DFT results

| Compound | Symmetry | lab value | Method | Volume per atom [Å³/atom] |
|---|---|---|---|---|
| CuGaI4 | I-4 | volume 35.91 Å³/atom (diffraction) | DFT (r2SCAN) | 37.8 |
| tetragonal CsLiCdTe₂ (cesium lithium cadmium telluride) | I4̄m2, #119 | - | AM05 | 33.9 |
| hexagonal Mg₂Al intermetallic | P6₃/mmc, #194 | - | r²SCAN+rVV10 | 20.1 |
| orthorhombic Cs₂Ag₂TiSe₄ (cesium silver titanium selenide) | C222, #21 | - | DFT (r2SCAN) | 31.2 |
| SiGe3S4Se4 | P1 | - | HSE06+D3(BJ) | 24.5 |
| BaZrAu2Ga2 | Amm2 | - | SevenNet-l3i5 (machine-learned potential) | 24.0 |
| hexagonal LaPtSn intermetallic | P6̄m2, #187 | LaPtSn (Pnma): volume 23.63 Å³/atom (diffraction) | DFT (PBEsol) | 24.0 |
| NiCoSe2 | R-3m | - | DFT (r2SCAN) | 18.1 |
| tetragonal ScInN₂ (scandium indium nitride) | P4/nmm, #129 | - | M06-SX | 12.0 |
| monoclinic HfTiO₄ (hafnium titanium oxide) | P2₁/m, #11 | - | DFT (LDA) | 10.3 |
| monoclinic Ta₅Cr intermetallic | C2/m, #12 | - | DFT (r2SCAN) | 17.0 |
| monoclinic KGaS₂ (potassium gallium sulfide) | C2/c, #15 | - | DFT (r2SCAN) | 27.1 |